compound; space group; case; method; remark; calculated energy band gap [eV]; experimental value
monoclinic Ca₂Pt₂GaSn₃; Cm, monoclinic; P = 1.5 GPa; HSE06; -; 0.00; -
rhombohedral ordered Cd₀.₆Mg₀.₄Se₀.₈Te₀.₂; R3m, rhombohedral; -; PBEsol; -; 0.29; -
rhombohedral Ni₂Se₃; R3̄, rhombohedral; under biaxial strain of -0.5% in the (0001) plane; HSE06; -; 0.00; -
orthorhombic ZrTi₂S; Cmcm, orthorhombic; -; HSE06; -; 0.00; -
SrCuO2; Cmcm; -1.2% uniaxial strain along [001]; WC; -; 0.00; unstrained SrCuO2 (Cmcm): band gap 1.42 eV (single crystal, 300 K, polarized absorption)
monoclinic C₁₄H₂₀AgF₁₂N₂O₂; P2/c, monoclinic; -; BEEF-vdW; doubtful: the cells may be in different spin or electronic states, so their differences needn't come from the stated change; 0.00; -
monoclinic Rb₂PbBr₄; C2/m, monoclinic; with the lattice vectors of Rb₂PbI₄; r2SCAN; -; 2.98; -
tetragonal MnIr₂Al₃; P4/mmm, tetragonal; under biaxial strain of -1.2% in the (110) plane; vdW-DF-cx; -; 0.00; -
monoclinic ordered Mg₀.₅Zn₀.₅S₀.₅Se₀.₅; P2/m, monoclinic; P = 9 GPa; PBEsol+D3(BJ)-ATM; -; 0.00; -
BaCa3S4; Cmmm; P-1 order; HSE06; -; 3.21; -
tetragonal Ir₅Sn₂; P4/mmm, tetragonal; -; HISS; doubtful: it relaxed to a cell whose proportions differ from the given one's by over 8%; 0.00; -
orthorhombic Mg₃MoN₄; Pmn2₁, orthorhombic; (010)-plane biaxial strain: +1.5%, cell clamped out of plane; HSE06; -; 4.25; -
cubic ScGaBr₆; Fm3̄m, cubic; -; HSE06; -; 1.56; -
rhombohedral LaFCl₂; R3m, rhombohedral; +1.5% axial strain along [11̄00] at fixed cross-section; LDA; -; 4.01; -
orthorhombic ordered Mg₀.₂Hg₀.₄Zn₀.₄Se; C222₁, orthorhombic; -; HSE06; -; 1.17; -
YIrAgAl5; C2/m; +2% uniaxial strain along [010]; PBEsol; -; 0.00; -
tetragonal PbGeP₂; I4̄2d, tetragonal; with the lattice vectors of CdGeP₂; r2SCAN-L; -; 0.00; -
triclinic C₂₃H₁₂F₃NO₆S₄; P1̄, triclinic; -; RS-DDH; -; 2.66; -
Sn2GePb; I-42d; +1.5% uniaxial strain along [001]; HSE06; -; 0.00; -
orthorhombic NbMo; Imm2, orthorhombic; -; PBEsol+SOC; -; 0.00; -
triclinic C₆H₈N₁₀O₁₀; P1̄, triclinic; -; DD-PBE0; -; 5.04; -
rhombohedral Li₃MoO₃Br₃; R3, rhombohedral; -; LDA; -; 2.07; -
tetragonal PbTaNO₂; P4mm, tetragonal; -; HSE06; -; 2.02; -
tetragonal Sn₂TeO₅; P4̄2₁c, tetragonal; -; r2SCAN; -; 1.21; -
cubic KYbBr₃; Pm3̄m, cubic; (111)-plane biaxial strain: +1.5%, cell clamped out of plane; ωB97X; 4f levels left out; 9.28; -
beta-tridymite silicon dioxide; -; [11̄00]–[0001] shear strain: +3.6%; HSE06; -; 7.17; unstrained SiO2 (amorphous, fused silica): band gap 9.0 eV (298 K)
Ag3AlB8; P6/mmm; -; TPSS; -; 0.00; -
orthorhombic YAlGeO₅; Pbam, orthorhombic; under biaxial strain of +1.5% in the (010) plane; HSE06; -; 5.81; -
orthorhombic TaFeN₄; P2₁2₁2, orthorhombic; with the lattice vectors of FeRuN₄; r2SCAN; -; 0.00; -
monoclinic CaPb₄Te₂Se₃; Cm, monoclinic; -; WC; -; 0.97; -
orthorhombic lead monoxide; -; P = 0.5 GPa; HSE06+D3; -; 3.02; PbO (massicot, Pbcm) at ambient pressure: band gap 2.8 eV
orthorhombic Mn₂IrCo₂PdAl₂; Pmmm, orthorhombic; -; optPBE-vdW; -; 0.00; -